DFT results

* TiHfSe2Te2 [P-3m1]: optB88-vdW volume 26.8 Å^3/atom
* Ga2Ni2YMg [P-3m1]: HSE06 hybrid DFT heat of formation -0.52 eV/atom
* CdMgSeS [Pmm2]: DFT-LDA volume 19.5 Å^3/atom
* Ag2BaS2 [I4/mmm]: DFT-LDA calculated min. direct gap 0.970 eV
* Ir2Zr2La [I4/mmm], at the lattice parameters of LaTa2Ir2: r2SCAN meta-GGA DOS near EF (about ±0.2 eV) 0.639 states/eV per atom, direction-averaged Drude plasma frequency 3.827 eV, intraband plasma frequency ωp (E ∥ ab) 4.094 eV, intraband plasma frequency ωp (E ∥ c) 3.229 eV, ρ × λ (directional average) 15.45 10⁻¹⁶ Ω m², basal-plane ρλ 13.92 10⁻¹⁶ Ω m²
* SnIrNiTi [I-4m2], at the lattice parameters of TiIrRhSn: DFT (PBEsol) total magnetic moment per atom 0.23 μB per atom
* Au2Na3I [P4/mmm]: DFT (PBEsol) bulk modulus B 24 GPa
* NbInTlLiTe4 [I222]: DFT (PBEsol) heat of formation -0.32 eV/atom
* SnTeHBr [R3m]: r2SCAN+D3(BJ) lowest Γ-point phonon frequency excluding acoustic modes (imaginary reported as negative) 23.16 cm^-1
* Sn2Au2Ca [P21/m]: r2SCAN meta-GGA lowest Γ-point phonon frequency excluding acoustic modes (imaginary reported as negative) 22.88 cm^-1
* ZnCu2GeTe4 [I-4]: r2SCAN meta-GGA heat of formation -0.23 eV/atom
* CoAlSb [F-43m]: DFT (PBEsol) volume 16.5 Å^3/atom
* SnGeSi4 [P3m1], under an applied pressure of 4 GPa: r2SCAN meta-GGA volume 21.7 Å^3/atom
* NiCu5Pt2 [I4/mmm], (100) biaxial strain, ε = -1%: HSEsol strain energy 2.209 meV per atom, average in-plane normal stress (+ tensile, − compressive) -3.112 GPa
* AlY2Si2 [Immm], (001) biaxial strain, ε = -1%: r2SCAN meta-GGA maximum distance from Si to its first-shell neighbors 2.597 Å, lattice strain perpendicular to the (001) planes 0.587 %
* Al3Au5PdZr3 [Imm2]: optB88-vdW DOS near EF (about ±0.4 eV) 0.344 states/eV per atom
* Mg2In3 [R-3m]: HSE06 hybrid DFT calculated band gap 0.00 eV
* Zr2Pt2GaSb [I-42d]: TM hole conductivity effective mass (directional harmonic mean) 0.571 m_0
* SnZnSSe [R-3m]: PET-MAD-S 1.6 (machine-learned potential) bulk modulus B 69 GPa
* Ca2BaS3 [Immm]: PET-OMat-S (machine-learned potential) heat of formation -2.01 eV/atom
* MnCaF6 [R-3], under uniaxial strain of -4.5% in the [0001] direction: DFT (PBEsol) largest local spin magnetic moment μ_spin 2.476 μB, strain energy 2.594 meV per atom, uniaxial tensile stress (negative in compression) -1.105 GPa
* Zn2CdCaS4 [Amm2]: DFT (PBEsol) static dielectric constant ε0 9.0
* In2SiS [R-3m]: HSE06 hybrid DFT volume 21.8 Å^3/atom
* bct In: DFT-LDA volume 24.9 Å^3/atom [observed: volume = 26.14 Å³/atom (diffraction)]
* C15 Cr2Zr: DFT (PBEsol) bulk modulus B 194 GPa [observed: bulk modulus = 162 GPa (C15)]
* TiTaC2 [Pmmn]: DFT-LDA volume 10.2 Å^3/atom
* TiCrSi3C5 [P3m1], (0001) biaxial strain, ε = -0.5%: r2SCAN meta-GGA lattice strain perpendicular to the (0001) planes 0.246 %
* AlCoRu [Cmcm]: HSE06 hybrid DFT lowest Γ-point phonon frequency excluding acoustic modes (imaginary reported as negative) 126.2 cm^-1
* GaPdV [P-62m]: DFT (PBEsol) elastic stiffness c13 120.2 GPa, elastic stiffness c33 258.2 GPa, elastic stiffness c44 57.51 GPa, largest local spin magnetic moment μ_spin 0.168 μB, ν (Hill average) 0.353, aggregate compressional wave velocity VP 5.364 km s⁻¹
* Zr6Ti4CuAg [I4/mmm]: DFT (PBEsol) volume 19.0 Å^3/atom
* ZnAgBa4 [P4/mmm]: PET-OMat-S (machine-learned potential) elastic stiffness c44 6.20 GPa, ν (Hill average) 0.257, aggregate compressional wave velocity VP 2.233 km s⁻¹, transverse elastic wave velocity in the polycrystal 1.277 km s⁻¹, elastic-constant Debye temperature TD 119.5 K
* Pd2NiNb3Ti6 [Cmmm]: DFT (PBEsol) DOS near EF (about ±0.4 eV) 1.014 states/eV per atom